ZrHfPd2 (space group Cmmm, no. 65) by PBEsol -> cell volume per atom 17.9 Å³/atom
Y6CoSb2 (space group P-62m, no. 189) by PBEsol -> cell volume per atom 25.7 Å³/atom
CoNiCu6Al4 (space group C2/m, no. 12) by PET-OMat-S (machine-learned potential) -> cell volume per atom 12.8 Å³/atom
HfTaNiSi2 (space group C2/m) by r²SCAN -> cell volume per atom 14.7 Å³/atom
Ti3Co (space group C2/m, no. 12) by MACE-MPA-0 (machine-learned potential) -> cell volume per atom 14.8 Å³/atom
Ni8B3C (space group P422, no. 89) by HSE06 -> cell volume per atom 8.5 Å³/atom
Rb2VF2Br4 (space group I4/mmm, no. 139) by PBEsol -> cell volume per atom 28.8 Å³/atom
RuNi3SiGe (space group Pm) by r²SCAN -> cell volume per atom 11.9 Å³/atom
La4AlIn3O4 (space group I4mm, no. 107) by PBEsol -> cell volume per atom 22.7 Å³/atom
TiNiAl2 (space group Cmcm, no. 63) by r²SCAN+rVV10 -> cell volume per atom 14.2 Å³/atom
CuIn2AsSe2 (space group I-4m2, no. 119) by r²SCAN+D4 -> cell volume per atom 25.6 Å³/atom
dinickel boride (space group I4/mmm, no. 139) by MACE-MPA-0 (machine-learned potential) -> cell volume per atom 9.4 Å³/atom; vs observed: Ni2B (I4/mcm): volume = 8.82 Å³/atom (diffraction)
cubic potassium germanium fluoride by SevenNet-l3i5 (machine-learned potential) -> cell volume per atom 16.3 Å³/atom; vs observed: K2GeF6 (P-3m1): volume = 14.13 Å³/atom (diffraction)
CsRb2CrF6 (space group Fm-3m, no. 225) by PBEsol -> cell volume per atom 19.8 Å³/atom
BaGeP2 (space group I-42d, no. 122) by HSE06 -> cell volume per atom 25.9 Å³/atom
RhPdAgIn (space group F-43m, no. 216) by r²SCAN -> cell volume per atom 16.3 Å³/atom
Cr3Pt5 (space group Cmmm, no. 65) by HSE06 -> cell volume per atom 15.0 Å³/atom
CaCr2O6 (space group C2/m) by r²SCAN -> cell volume per atom 14.2 Å³/atom
IrRh3Cu3 (space group P63/m, no. 176) by r²SCAN -> cell volume per atom 13.0 Å³/atom
AgZnAsO4 (space group I-4) by PBEsol -> cell volume per atom 14.5 Å³/atom
La2Zn3Ga2 (space group C2/m, no. 12) by HSE12 -> cell volume per atom 22.0 Å³/atom
Y3Pd4Ga4 (space group Immm, no. 71) by r²SCAN -> cell volume per atom 18.9 Å³/atom
Ba2CuSi3 (space group Fmmm, no. 69) by HSE06 -> cell volume per atom 25.3 Å³/atom
Zr4Ag4Si3Ge5 (space group I4mm, no. 107) by PET-OMAD-S (machine-learned potential) -> cell volume per atom 17.2 Å³/atom